Formula; Symmetry; System; Functional; Volume per atom [A^3/atom]; expt.
Hf₂CrCd; P4/mmm, no. 123; -; PBEsol; 18; -
Ti2MgZnGa2; P-3m1; 2 + 2 superlattice; r2SCAN+D3(BJ)-ATM; 16; -
CaCuAuSn2; P2/m; 1 + 1 superlattice; HSE12s; 23; -
Ca₂LiCdGa₆; P4̄m2, no. 115; 1 + 1 superlattice; PBEsol; 20; -
CoPdPt₆Ge₄; Pm, no. 6; -; PBEsol; 15; -
Ba₂Co₃Rh₃Pb₄; P6/mmm, no. 191; 2 + 2 superlattice; PET-OMat-S (machine-learned potential); 22; -
Cs₃Rb₃TeSe₅; P31m, no. 157; 1 + 1 superlattice; LDA; 38; -
CaRhO; P4₂/mmc, no. 131; -; SevenNet-l3i5 (machine-learned potential); 17; -
MgAgHf₂Zr₂Pd₂; P4mm, no. 99; 3 + 3 superlattice; r2SCAN; 19; -
HfNbCSe; P6̄m2, no. 187; -; PET-OMAD-S (machine-learned potential); 15; -
Ta5Cu; P4/mmm; -; PBEsol; 17; -
InSnCu₂; P6̄m2, no. 187; 3 + 3 superlattice; PBEsol; 18; -
CdHfPd₂; Fm3̄m, no. 225; -; PBEsol; 17; -
CeZrS₄; P4/mmm, no. 123; 1 + 1 superlattice; r2SCAN; 22; -
CeSeCl; P4/nmm, no. 129; -; PBEsol; 23; -
Ta₄ReWMnCr; Pmm2, no. 25; 3 + 3 superlattice; r2SCAN+rVV10; 15; -
Zr₃Cd; Pm3̄n, no. 223; -; PET-OMAD-S (machine-learned potential); 21; -
NiSi; Pmmn, no. 59; -; PET-OMat-S (machine-learned potential); 12; NiSi (Pnma): volume = 12.10 Å³/atom (diffraction)
CsKAgF5; Pmmm; 1 + 1 superlattice; PBEsol; 20; -
AgFeCl₃I; P1, no. 1; -; MACE-MPA-0 (machine-learned potential); 36; -
AuIn4Sb; R-3m; -; r2SCAN; 27; -
Pt₂Cu₃Au₃; P2/c, no. 13; 2 + 2 superlattice; PET-OMAD-S (machine-learned potential); 15; -
Zr₃Ru₂Ir; P4/mmm, no. 123; -; PBEsol; 17; -
CrTi₂HfN₄; Cm, no. 8; -; PBEsol; 10; -